First-principles data

Mg3N2 (space group P-3m1) / HSE06 (remark: doubtful: it includes the strain energy of another functional's geometry) / E_f -0.65 eV per atom [expt.: Mg3N2 (cubic, Ia-3): formation enthalpy = -461 kJ/mol]
Nb₅WCo₄ (space group P4/mmm, #123) / HSE06 (remark: without LO-TO splitting) / highest phonon wavenumber at q = 0 (without LO–TO splitting) 253 cm^-1
wurtzite AlN (space group P63mc), +3% shear strain between [1-100] and [11-20] / HSE06 (remark: doubtful: the result may have an error that comes from the set-up or the analysis) / hole effective mass m_h* harmonically averaged over directions 0.684 mₑ
La₃Y₃PSb₅ (space group P1, #1) / GGA-PBEsol / electronic density of states near the Fermi level (within about 0.4 eV) 0.211 states/eV per atom
Hg₄Zn₄Se₇Te (space group P3m1, #156) / r²SCAN0 / calculated smallest valence-to-conduction band gap at the same k-point 0.627 eV
chalcopyrite-type CuPN₂ / DD-PBE0 / calculated smallest valence-to-conduction band gap at the same k-point 3.546 eV / median energy of optical transitions 9.793 eV
Al₂CsAgO₄ (space group P6̄m2, #187) / GGA-PBEsol / E_f -1.91 eV per atom
BiScO₃ (bismuth scandate) (space group Pcca, #54) / HSE06 / volume 15.4 Å^3/atom [expt.: BiScO3 (C2): volume = 13.73 Å³/atom (diffraction)]
MoMnFeAl (space group F4̄3m, #216) / r²SCAN / elastic tensor component C44 143.9 GPa / VRH Poisson's ratio 0.259 / longitudinal acoustic velocity (polycrystalline average) 7.445 km s⁻¹ / shear sound speed (polycrystalline) 4.247 km s⁻¹ / Debye temperature from elastic wave velocities 607.1 K
InB₃P₃As (space group Cm, #8) / HSE06 / calculated energy gap 0.50 eV
CaH₂ (calcium hydride) (space group Fm3̄m, #225), +0.5% biaxial strain in the (001) plane / LAK / energy relative to the unstrained structure 0.368 meV per atom / average in-plane normal stress (+ tensile, − compressive) 0.598 GPa
PtPdSb₄ (space group P4/mmm, #123) / PET-OMat-S (machine-learned potential) / lowest ω_opt(Γ) (< 0 if imaginary) 60.83 cm^-1
Zn2SnGeW2O12 (space group P-3) / GGA-PBEsol / E_f -1.80 eV per atom
SiC (silicon carbide) (space group P4̄m2, #115), -1% biaxial strain in the (001) plane / GGA-PBEsol / volume 10.3 Å^3/atom [expt.: unstrained SiC (R3m): volume = 10.35 Å³/atom (diffraction)]
ZrPd2Cu (space group I4/mmm), -3% biaxial strain in the (110) plane / SevenNet-l3i5 (machine-learned potential) / energy relative to the unstrained structure 20.13 meV per atom / average in-plane normal stress (+ tensile, − compressive) -6.382 GPa
PtNi₂Ge₄ (space group R3̄m, #166) / HSE06 / lowest ω_opt(Γ) (< 0 if imaginary) 63.16 cm^-1
CClN (space group I4mm, #107) / HSE06+D3 / a-axis length 5.118 Å / lattice constant c 5.654 Å / crystal density 1.378 g/cm³ / ⟨d_NN⟩ 1.306 Å / distance from chlorine to the closest atom in its first coordination shell 1.605 Å / largest Cl–ligand distance in the first coordination shell 1.605 Å
Ba2Ag3Se2Te2 (space group I4/mmm) / MS-B86bl / calculated energy gap 0.00 eV
defect chalcopyrite HgGa2Se4 (space group I-4), +3% uniaxial strain along [001], other dimensions held / r²SCAN / conduction-band effective mass 0.14 mₑ
RbFeO₆I (space group P312, #149), at 20 GPa / HSE06 (remark: doubtful: two programs disagree under PBEsol) / a-axis length 4.883 Å / lattice constant c 5.360 Å
ZrRuCoGa (space group F4̄3m, #216) / r²SCAN / volume 14.5 Å^3/atom
C₂F₆Hg₂O₆S₂ (space group P1̄, #2), at 6 GPa / HSE06+D3(BJ) (remark: without LO-TO splitting) / highest phonon wavenumber at q = 0 (without LO–TO splitting) 1310 cm^-1
Ag₂Te₃ (space group Fdd2, #43) / PBEsol+D3 (remark: doubtful: it includes the strain energy of another functional's geometry) / E_f 0.10 eV per atom
Sr5Ba (space group P4/mmm) / GGA-PBEsol / elastic tensor component C33 14.77 GPa / elastic tensor component C44 14.33 GPa / VRH Poisson's ratio 0.263